{"compound": "Nb3Ga2", "space_group": "P4/mbm", "method": "RPBE", "density of states within about 0.2 eV of the Fermi energy [states/eV per atom]": 0.414}
{"compound": "Zn4CdSSe4", "space_group": "No. 160", "method": "Stillinger-Weber (force field)", "wavenumber of the lowest-lying optical phonon at the Brillouin zone centre (negative if imaginary) [cm⁻¹]": 43.68}
{"compound": "NiFeO2", "space_group": "No. 12", "system": "under biaxial strain of +2% in the (100) plane, other dimensions fixed", "method": "revPBE", "total magnetic moment per atom [Bohr magnetons per atom]": 0.00}
{"compound": "ZnInAlO4", "space_group": "Imma", "method": "PBEsol", "Hill-averaged shear modulus GH [GPa]": 78.36, "Hill-averaged Young's modulus [GPa]": 203.2, "Poisson's ratio (Voigt–Reuss–Hill average)": 0.297, "polycrystalline longitudinal sound velocity [km s⁻¹]": 6.833, "S-wave velocity of the polycrystalline material [km s⁻¹]": 3.672}
{"compound": "SnCdO2", "space_group": "No. 129", "system": "at a pressure of 2 GPa", "method": "optB88-vdW", "calculated energy gap [eV]": 1.10}
{"compound": "sodium metatantalate (NaTaO3)", "space_group": "No. 148", "measured": "NaTaO3 (Pnma): volume 11.74 Å³/atom (diffraction)", "method": "PBE", "V/N [A^3/atom]": 13.4}
{"compound": "Ti2PbCaO6", "space_group": "No. 99", "system": "at a pressure of 10 GPa", "method": "PBE", "wavenumber of the lowest-lying optical phonon at the Brillouin zone centre (negative if imaginary) [cm⁻¹]": 28.95, "mean clamped-ion dielectric constant": 6.818, "zero-frequency electronic refractive index (directional average)": 2.611}
{"compound": "lithium ditungstate (Li2W2O7)", "space_group": "No. 2", "system": "(001) biaxial strain, ε = -1%", "method": "r²SCAN", "electron band mass [m_0]": 3.57}
{"compound": "ScErC4", "space_group": "No. 47", "method": "PBEsol", "crystallographic density Dx [g/cm^3]": 7.441, "avg. NN distance rNN [Å]": 1.869, "lattice constant a [Å]": 2.695, "b-axis length [Å]": 3.513, "unit-cell edge length c [Å]": 6.133, "mean Sc-site bond distance (CN = 12) [Å]": 2.343}
{"compound": "MnTi3", "space_group": "No. 65", "method": "PET-OMat-S (machine-learned potential)", "V/N [A^3/atom]": 15.4}
{"compound": "Cd7S5Se2", "space_group": "I-4m2", "system": "+3.38% shear strain between [001] and [110]", "method": "PET-OMAD-S (machine-learned potential)", "strain energy per atom [meV per atom]": 2.127, "shear stress [GPa]": 0.791}
{"compound": "GaSc2N3", "space_group": "No. 123", "system": "keeping the Sc2AlN3 lattice", "method": "PBEsol", "bulk modulus K [GPa]": 240}
{"compound": "Ba2SnPbO6", "space_group": "Fm-3m", "system": "+2% biaxial strain in the (001) plane, other dimensions held", "method": "PBE", "remark": "without LO-TO splitting", "ω_max(Γ) [cm⁻¹]": 616}
{"compound": "MnCrO4", "space_group": "No. 11", "system": "+1.6% axial strain in the [001] direction", "method": "PBEsol", "maximum spin magnetic moment on a single atom [μB]": 2.790, "strain energy per atom [meV per atom]": 0.877, "axial stress under uniaxial loading (tensile positive) [GPa]": 1.980}
{"compound": "In4AlSb5", "space_group": "Imm2", "method": "PBEsol+D3(BJ)", "calculated direct band gap [eV]": 0.181}
{"compound": "In3AlAs4", "space_group": "No. 215", "method": "HSE06@PBE", "calculated energy gap [eV]": 0.83}